First-principles data

Within r2SCAN+rVV10, a chlorine atom occupying a sulfur lattice site (site 3 of 3) in ordered WS1.5Se0.5 in No. 44 (1 in every 12 substituted) is found to have a calculated maximum bandgap in the neighbourhood of the Fermi energy of 0.571 eV and a calculated electronic gap between occupied and empty levels of 0.000 eV.
Within DD-RSH-CAM, Tl2Pt2O7 pyrochlore is found to have a calculated maximum bandgap in the neighbourhood of the Fermi energy of 2.232 eV and a calculated electronic gap between occupied and empty levels of 2.232 eV.
Within DD-RSH-CAM, Bi1 La3 O3 in No. 12 is found to have a calculated maximum bandgap in the neighbourhood of the Fermi energy of 1.138 eV and a calculated electronic gap between occupied and empty levels of 1.138 eV.
Within hybrid DFT (HSE06), Br substituting for F (2-fold site) in YbF3 in Pnma (1 in 24) (remark: doubtful: the result may owe much to the strain of another method's geometry; 4f levels left out) is found to have a calculated maximum bandgap in the neighbourhood of the Fermi energy of 6.242 eV and a calculated electronic gap between occupied and empty levels of 6.242 eV.
Within hybrid DFT (HSE06), B1 YN is found to have a calculated maximum bandgap in the neighbourhood of the Fermi energy of 1.113 eV and a calculated electronic gap between occupied and empty levels of 1.113 eV. Experiment gives it a band gap of 1.5 eV.
SnS2 in R-3m was studied in RS-DDH, where its calculated maximum bandgap in the neighbourhood of the Fermi energy equals 2.372 eV and its calculated electronic gap between occupied and empty levels equals 2.372 eV. Measurements on SnS2 (2H polytype, hexagonal layered, P-3m1) find a band gap of 2.48 eV (single crystal, 0 K, FTIR optical absorption).
Within hybrid DFT (HSE06), Au3 Se4 Ta1 in No. 215 is found to have a calculated maximum bandgap in the neighbourhood of the Fermi energy of 1.262 eV and a calculated electronic gap between occupied and empty levels of 1.262 eV.
Within hybrid DFT (HSE06), a selenium atom occupying a magnesium lattice site in CaIrO3-type MgSiO3 (x_Se = 16.7%) is found to have a calculated maximum bandgap in the neighbourhood of the Fermi energy of 3.603 eV and a calculated electronic gap between occupied and empty levels of 3.603 eV. Measurements on undoped MgSiO3 (enstatite, Pbca) find a band gap of 8.8 eV (300 K, normal-incidence specular reflectance).
A neutral vacancy on the platinum sublattice (site 2 of 2) in Ni1 Pt2 Si3 Ti3 in No. 156 (calculated in a cell of 36 atoms) was studied in r2SCAN+rVV10, where its calculated maximum bandgap in the neighbourhood of the Fermi energy equals 0.628 eV and its calculated electronic gap between occupied and empty levels equals 0.628 eV.
An indium atom occupying a silver lattice site in orthorhombic AgCNS (1 in every 8 substituted) was studied in DFT (PBEsol), where its calculated maximum bandgap in the neighbourhood of the Fermi energy equals 2.363 eV and its calculated electronic gap between occupied and empty levels equals 2.363 eV. In the lab, AgCNS (C2/c) shows a band gap of 3.4 eV (powder, nanostructure, diffuse reflectance).
A tin atom occupying a thallium lattice site (site 1 of 2) in Br3 Rb1 Tl1 in No. 148 (1 in every 6 substituted) was studied in hybrid DFT (HSE06), where its calculated maximum bandgap in the neighbourhood of the Fermi energy equals 1.922 eV and its calculated electronic gap between occupied and empty levels equals 0.000 eV.
Within DFT (r2SCAN), a selenium atom occupying a tellurium lattice site in Ca2 Cl2 Te1 in No. 164 (1 in every 6 substituted) (remark: doubtful: the cells may differ in a second way, such as a distortion that only some of them made, so their differences needn't come from the stated change) is found to have a calculated maximum bandgap in the neighbourhood of the Fermi energy of 2.868 eV and a calculated electronic gap between occupied and empty levels of 2.868 eV.